Computed values

r2SCAN, intrinsic part, bands filled at 300 K run on hexagonal Sb2Te (P-3m1) finished: σ_SH (r2SCAN) = 339 ħ/e S/cm, collinear spin Hall conductivity from r2SCAN with spins parallel to the spin current = 188 ħ/e S/cm
Ziman's formula (on r2SCAN's electron-phonon coupling, with PBEsol's spin-orbit correction) run on Hf₂SbO₂ (I4/mmm) finished: (1/ρ)(dρ/dT) of the phonon-limited resistivity at 300 K in r2SCAN with any SOC correction = 0.403 % per K
r2SCAN+rVV10 run on Sn₂Zn₂Sb₃P (C2) finished: calculated electronic band gap = 0.31 eV
PBEsol, with HSE06's band energies run on Cu2GaAlO4 (P-3m1) finished: acoustic-phonon resistivity share ρ_ac/ρ for electrons (nearest 5%) = 10 %, momentum relaxation time τ_m of electrons = 67 fs, μ_e (best axis, full e–ph matrix elements) = 260 cm² V⁻¹ s⁻¹, n-type Seebeck coefficient magnitude predicted by that model for 10¹⁸ carriers/cm³ = 360 uV/K, m*_DOS (electrons, HSE06 bands) = 0.56 m_e, in-plane (basal) mobility of electrons in a uniaxial crystal = 180 cm² V⁻¹ s⁻¹
HSE06 hybrid DFT run on Cu₃AsS₄ (P-43m) finished: calculated electronic band gap = 0.13 eV; vs experimental value: Cu3AsS4 (Pmn21): band gap = 1.36 eV
r2SCAN+rVV10 run on Pt₃YGe (P4mm) finished: plasma frequency ω_p along a = 4.39 eV, plasma energy along the b direction = 4.39 eV, plasma frequency ω_p along c = 5.59 eV, largest principal plasma frequency = 5.59 eV
r2SCAN meta-GGA run on TlZr₂C MAX phase finished: r2SCAN plasma frequency = 3.88 eV, electrical resistivity of a square nanowire 8 nm wide at 300 K (r2SCAN) = 22.2 μΩ-cm, phonon-limited resistivity at 77 K from the Ziman formula (r2SCAN) = 2.05 μΩ-cm, electron transport lifetime τ_tr at 300 K (Drude model, r2SCAN) = 21.9 fs, phonon-limited temperature coefficient of resistivity α (r2SCAN, 300 K) = 0.393 % per K, ratio of the largest to the smallest principal resistivity = 6.22
r2SCAN+rVV10 run on Sn₂CuLi₂ (I4₁/amd), (116) facet finished: work function Φ = 4.07 eV
r2SCAN with the coupling to phonons run on ZrY₄N₅ (I4/m) finished: Sommerfeld constant from r2SCAN with any spin-orbit coupling correction included = 4.57 mJ/(mol K²)
r2SCAN+rVV10 run on half-Heusler SnPdTi finished: crystallographic density D_x = 7.80 g/cm^3, energy above the lowest-energy combination of other phases = -83 meV/atom, cohesive energy = 4.92 eV per atom
r2SCAN meta-GGA run on ZnCdSi₂P₄ (I-4) finished: crystallographic density D_x = 3.71 g/cm^3, energy above the lowest-energy combination of other phases = 13 meV/atom, cohesive energy = 3.52 eV per atom
GGA-PBEsol run on Cr₃Nb₃N (Fd-3m), wavelength: 633, thickness: 10 finished: lowest plasma energy ħω_p over all polarisations = 1.74 eV, plasma frequency anisotropy ω_p,mid/ω_p,max along the principal axes = 1, optical reflectivity at a wavelength of 633 nm = 63 %, plasmonic figure of merit −ε′/ε″ at 633 nm = 0.00, lightness index L* = 83, a* = 0.00
r2SCAN meta-GGA run on ZnBaO₂ (P3₁21) finished: calculated electronic band gap = 2.85 eV
r2SCAN meta-GGA run on Zn₂Cu₄Y (I4/mmm) finished: total magnetic moment per atom = 0.00 Bohr magnetons per atom
r2SCAN meta-GGA run on FePS (P2₁/c) finished: largest eigenvalue of κ_lat (r2SCAN, phonon BTE, T = 300 K) = 66.29 W/(m K), lattice thermal conductivity enhancement on isotopic purification at 300 K (r2SCAN) = 5.4 %
r2SCAN meta-GGA run on LaBO₃ (Pnma) finished: crystallographic density D_x = 5.30 g/cm^3, energy above the lowest-energy combination of other phases = -74 meV/atom, cohesive energy = 7.05 eV per atom; vs experimental value: LaBO3 (high-temperature monoclinic, P21/m): density = 5.06 g/cm³ (directly measured density)